Task: estimate the PET-OMat-S (machine-learned potential) result for CuAu-I AlAs₂Ga (remark: without LO-TO splitting).
Answer: ω_max(Γ) 358 cm^-1

Q: What does r²SCAN give for AuNa₂ (I4/mcm)?
A: The E_f is -0.28 eV per atom.

Task: estimate the PET-OMat-S (machine-learned potential) result for AgTaW₂ (Cmm2) (remark: without LO-TO splitting).
Answer: ω_max(Γ) 189 cm^-1

Task: estimate the GLLB-SC result for rock-salt BaS (Fm3̄m).
Answer: hole conductivity effective mass (directional harmonic mean) 0.660 m_e

Q: What does PET-MAD-S 1.6 (machine-learned potential) give for delafossite AgInO₂?
A: The volume is 14.7 A^3/atom.
As measured, it has a volume of 14.63 Å³/atom (diffraction).

Task: estimate the Vashishta (force field) result for zinc-blende InP (F-43m) (+2.4% uniaxial strain along [111]).
Answer: volume 25.5 A^3/atom
Experimentally, unstrained InP (F-43m) has a volume of 25.41 Å³/atom (diffraction).

Q: What does GGA-PBEsol give for Al₂BGaN₄ (I4̄2m)?
A: The volume is 9.4 A^3/atom.

Q: What does GGA-PBE give for BMg₂Ni₃ (R3̄m)?
A: The E_f is -0.22 eV per atom.

Q: What does HSE06@PBE give for α-quartz SiO2 (P3121) (+1% biaxial strain in the (0001) plane, other dimensions held)?
A: The calculated direct band gap is 7.921 eV.
Measurements on unstrained SiO2 (P42/mnm) find an optical gap of 8.75 eV (single crystal, 290 K, optical absorption threshold).

Q: What does GGA-PBEsol give for FeSi-type AlPt (at 7.5 GPa)?
A: The electronic density of states near the Fermi level (within about 0.2 eV) is 0.192 states/eV per atom, the Voigt–Reuss–Hill shear modulus is 91.78 GPa, the VRH Young's modulus is 244.0 GPa, the elastic stiffness c11 is 371.8 GPa, the elastic stiffness c12 is 171.9 GPa and the elastic stiffness c44 is 86.70 GPa.

Task: estimate the GGA-PBEsol result for N₃NbTaTi (I4mm) (on the lattice of HfTiNbN3).
Answer: electronic density of states near the Fermi level (within about 0.2 eV) 0.447 states/eV per atom, free-carrier plasma energy averaged over all directions 8.910 eV, Drude ħω_p (ab-plane component) 9.459 eV, ħω_p,c 7.697 eV, direction-averaged ρλ 5.287 10⁻¹⁶ Ω m² and in-plane ρλ product 4.771 10⁻¹⁶ Ω m²

Q: What does GGA-PBEsol give for SSeZn₂ (P3m1) (-1.5% biaxial strain in the (0001) plane)?
A: The Voigt–Reuss–Hill shear modulus is 30.74 GPa, the VRH Young's modulus is 81.52 GPa, the elastic stiffness c11 is 122.1 GPa, the elastic stiffness c12 is 61.37 GPa and the elastic stiffness c13 is 47.16 GPa.